Formula; Space group; System; Theory; Remark; Cell volume per atom [A^3/atom]; experimental value
Ag1 Bi1 F1 La1; P4/nmm; -; PET-MAD-S 1.6 (machine-learned potential); -; 22; -
strontium metavanadate; P-31m; -; MACE-MPA-0 (machine-learned potential); -; 13; SrV2O6 (Pnma): volume 12.49 Å³/atom (diffraction)
copper cadmium tin selenide; Pmm2; -; PET-OMat-S (machine-learned potential); -; 25; Cu2CdSnSe4 (I-42m): volume 24.26 Å³/atom (diffraction)
ordered MgS0.8Te0.2; I-4; -; SevenNet-0 (machine-learned potential); -; 25; -
Ca2 N5 W2; C2/m; -; DFT (PBEsol); -; 14; -
Ge2 N8 Si1 Sn3; R3m; under uniaxial strain of +0.5% in the [1-100] direction; HSE06 hybrid DFT; -; 11; -
α-ditantalum carbide; -; -; TPSS; -; 14; volume 13.77 Å³/atom (293 K, diffraction)
Al3 Ir2 Pd1 Zr3; P-62m; -; DFT (PBEsol); -; 17; -
Mn2 Mo1 N1; R3m; -; r2SCAN meta-GGA; doubtful; 11; -
Hg1 Se3 Te3 Zn5; P3m1; -; DFT (PBEsol); -; 26; -
AsNO; I212121; -; HSE06 hybrid DFT; -; 15; -
Co4 Ga1 Ni3; P4/mmm; -; DFT (PBEsol); -; 11; -
Cd6 Mg2 Se5 Te3; P3m1; -; PET-OMAD-S (machine-learned potential); -; 30; -
TeI4; I41/amd; +2.25% uniaxial strain along [001]; PET-MAD-S 1.6+D3(BJ) (machine-learned potential); -; 42; -
Au2Se; Pn-3m; -; HSE06 hybrid DFT; -; 29; -
ordered Cd0.5Zn0.5S; Amm2; -; r2SCAN meta-GGA; -; 20; -